DFT results

WSSe (R3m), on the lattice of ReSSe
functional: optB88-vdW
theoretical lowest direct band-gap energy E<sub>dir</sub>: 1.814 eV
experimental value: WSSe (alloy, P63/mmc): optical gap = 1.77 eV (1 layer, micro-photoluminescence peak)